Computed values

rVV10 run on V2O5 (vanadia) (P21/c, no. 14), sheet, 1L finished: calculated minimum direct energy gap = 2.301 eV [experiment: bulk V2O5 (Pmmn): smallest direct gap = 2.3 eV (powder, diffuse reflectance)]
HSE12s run on (010)-oriented BeCdSe2 surface (Pmc21, no. 26), 7.0-Å-thick slab finished: calculated minimum direct energy gap = 2.885 eV
HSE06 run on Li2MgZnN2 (R3m) finished: calculated minimum direct energy gap = 2.637 eV, mh* (harmonic average over directions) = 0.500 m₀
r²SCAN run on (100)-oriented MgCd4S3Te2 surface (I-4m2, no. 119), 6.5-Å-thick slab finished: calculated minimum direct energy gap = 1.619 eV
HSE06 run on BaIn2Te4 (P4/nbm), (100) surface, 12.7 Å film finished: calculated minimum direct energy gap = 2.027 eV
HISS+SOC run on HgZn4S3Se2 (Imm2) finished: calculated minimum direct energy gap = 2.356 eV
HSE06 run on MgCd2ZnO4 (C2/m, no. 12) finished: calculated minimum direct energy gap = 2.344 eV
PBEsol run on Fr3OI (P63/mmc), (10-10) surface, 7.0 Å film finished: calculated minimum direct energy gap = 1.610 eV
HISS run on (100)-oriented RbSrCl3 surface (Pnma, no. 62), 7.9-Å-thick slab finished: calculated minimum direct energy gap = 6.486 eV
HSEsol run on (110)-oriented FrZnI3 surface (Cmc21, no. 36), 14.5-Å-thick slab finished: calculated minimum direct energy gap = 4.133 eV
HSE06 run on Cu2GeS2Se (Imm2), (010) surface, 11.2 Å film finished: calculated minimum direct energy gap = 0.843 eV
HSE06 run on CsKC2 (Pnma), (010) surface, 8.8 Å film finished: calculated minimum direct energy gap = 3.338 eV